Computed values

[PBEsol+D3(BJ)] MgTe (R3m), (0001) in-plane biaxial strain of -0.5%: volume per atom = 32 Å³/atom; vs experiment: unstrained MgTe (P63mc): volume = 33.00 Å³/atom (diffraction)
[DFT (PBEsol)] Ba₃NiO₄ (R-3c), -2.4% [11-20] uniaxial strain: volume per atom = 18 Å³/atom
[SevenNet-l3i5 (machine-learned potential)] RbCdInI₆ (P312): volume per atom = 49 Å³/atom
[DFT-LDA] scheelite-type CaMoO4 (I41/a), +1% biaxial strain in the (001) plane: volume per atom = 12 Å³/atom; vs experiment: unstrained CaMoO4 (I41/a): volume = 12.98 Å³/atom (diffraction)
[optB88-vdW] Li2TlAsI6 (R-3), +1% uniaxial strain along [0001]: volume per atom = 38 Å³/atom
[HSE06 hybrid DFT] MoW₃ (Immm), (010) in-plane biaxial strain of +1%: volume per atom = 16 Å³/atom
[PET-MAD-S 1.6 (machine-learned potential)] La₃ZnIn₂ (P4/mmm): volume per atom = 29 Å³/atom
[r2SCAN meta-GGA] MgBeCd₄Se₂Te₄ (C2), +2% [010] uniaxial strain: volume per atom = 30 Å³/atom
[r2SCAN meta-GGA] ilmenite-type CaPbO₃: volume per atom = 14 Å³/atom
[HSE06 hybrid DFT] Ta₃W₂Mo (Cmm2): volume per atom = 17 Å³/atom
[HSE06 hybrid DFT] Ba₄Sn₃GeO₁₂ (P1): volume per atom = 18 Å³/atom
[PET-OMat-S (machine-learned potential)] Sc₂In₃N₅ (Imm2): volume per atom = 16 Å³/atom
[PET-MAD-S 1.6 (machine-learned potential)] LuNi₂B₂C (I4/mmm), +1.5% [001] uniaxial strain: volume per atom = 10 Å³/atom
[PET-OMAD-S (machine-learned potential)] TiRu₂AgAl₂ (Cmmm): volume per atom = 14 Å³/atom
[SG4] In₃GaSbAs₃ (Amm2), (100) in-plane biaxial strain of +3.6%: volume per atom = 30 Å³/atom
[HSE06+D3(BJ)] Rh₃P₃ICl₅ (P31m): volume per atom = 20 Å³/atom
[r2SCAN meta-GGA] HfZrAuZn (P4mm): volume per atom = 19 Å³/atom
[PET-OMat-S (machine-learned potential)] Ba₂Cd₆BiSb (Amm2): volume per atom = 31 Å³/atom
[DFT-LDA] Pb₃CdSe₄ (C2/m): volume per atom = 26 Å³/atom
[r2SCAN-L] HfPdCuIn (F-43m), (110) in-plane biaxial strain of +4.5%: volume per atom = 18 Å³/atom
[PET-OMAD-S (machine-learned potential)] Sr₄GeSn (R-3m): volume per atom = 39 Å³/atom
[r2SCAN+D3(BJ)] MgInAlO₄ (Imma): volume per atom = 11 Å³/atom
[r2SCAN meta-GGA] LaAgPt₂In₂ (Cccm): volume per atom = 21 Å³/atom
[PET-OMAD-S (machine-learned potential)] Y3Sc2GaN6 (Cmmm): volume per atom = 13 Å³/atom
[OFR2] TiGaB (P-6m2), (0001) in-plane biaxial strain of +0.5%: volume per atom = 12 Å³/atom
[DFT (PBEsol)] 4H-ZnS (P6₃mc), +2% [11-20] uniaxial strain: volume per atom = 19 Å³/atom; vs experiment: unstrained ZnS (4-layer polytype, P63mc): volume = 19.81 Å³/atom (diffraction)
[PET-OMAD-S (machine-learned potential)] Al₄NAs₂Sb (I-4): volume per atom = 20 Å³/atom
[PET-OMat-S (machine-learned potential)] VAlC2 (P3m1): volume per atom = 11 Å³/atom
[DFT (PBEsol)] Ga₃BN₂P₂ (P3m1): volume per atom = 14 Å³/atom
[MACE-MPA-0 (machine-learned potential)] Mg2Ge4Te2SSe3 (Cm): volume per atom = 25 Å³/atom
[DFT-LDA] In2Sb2S3Te3 (R-3m): volume per atom = 25 Å³/atom
[BLYP] Sn₃Si₅ (R3m), at a pressure of 2 GPa: volume per atom = 27 Å³/atom